Calculated properties

When PtPb (P63/mmc) is calculated with HSE06 hybrid DFT, the lattice constant a is 4.303 Å and the lattice constant c is 5.499 Å. Measurements on PtPb (P63/mmc) find a = 4.26, c = 5.47 Å (powder X-ray diffraction).